Simulation summary

Compound, Symmetry, System, Method, Work function [eV], measured
hcp Co, -, "(0001) face, film thickness 18.1 Å", PBE, 4.96, "work function = 5.1 eV (hcp, (0001) face, 300 K, photoemission)"
orthorhombic IrTiO4, "Cmmm, orthorhombic", "(100) face, film thickness 9.6 Å", LDA, 6.31, -